Computed values

Hf8Ti25Si15 in I422; DFT-r2SCAN; cell volume per atom: 16.4 Å^3/atom
ErVO4 in I41/a; DFT-r2SCAN; cell volume per atom: 11.5 Å^3/atom [measured: ErVO4 (I41/amd): volume 13.17 Å³/atom (diffraction)]
La12PtBi6Se5 in C2/m; r2SCAN+rVV10; cell volume per atom: 32.2 Å^3/atom
NaLa3GeTe3 in I4132; r2SCAN+rVV10; cell volume per atom: 33.1 Å^3/atom
PrTi2Al20 in Fd-3m; DFT-r2SCAN; cell volume per atom: 17.0 Å^3/atom [measured: volume 17.35 Å³/atom (298 K, diffraction)]
Pt3AuBi5Te3 in P3m1; r2SCAN+D4; cell volume per atom: 26.6 Å^3/atom
TlV3O9 in C2/c; DFT-r2SCAN; cell volume per atom: 17.4 Å^3/atom
BaMgO2 in P3121; r2SCAN+rVV10; cell volume per atom: 16.8 Å^3/atom
Sr2Bi3O6 in Imm2; DFT-HSE06; cell volume per atom: 18.7 Å^3/atom
HoPt8 in I4/mmm; DFT-r2SCAN; cell volume per atom: 16.0 Å^3/atom
Ti2SnN in Pmmn; DFT-r2SCAN; cell volume per atom: 15.1 Å^3/atom
LaInS2 in R-3m; DFT-HSE06; cell volume per atom: 29.1 Å^3/atom
Sc2IF5 in P4/mbm; DFT-r2SCAN; cell volume per atom: 21.4 Å^3/atom
AgHg2 in P63/mmc; r2SCAN+rVV10; cell volume per atom: 20.8 Å^3/atom
B3AsO6 in C2/c; DFT-PBEsol; cell volume per atom: 12.9 Å^3/atom
Hf2Te11 in C2/m; r2SCAN+D4; cell volume per atom: 34.5 Å^3/atom